C34H20F4O2 (P-1): calculated and measured properties

Volume. Calculations give 9.771 Å³/atom with rVV10, 9.978 Å³/atom with PET-MAD-S 1.6+D3(BJ) (machine-learned potential), 9.62 Å³/atom with r2SCAN+rVV10, 10.03 Å³/atom with HSE06+D3(BJ) and 9.722 Å³/atom with r2SCAN+D3(BJ). Measurements give 10.09 Å³/atom (93 K, diffraction).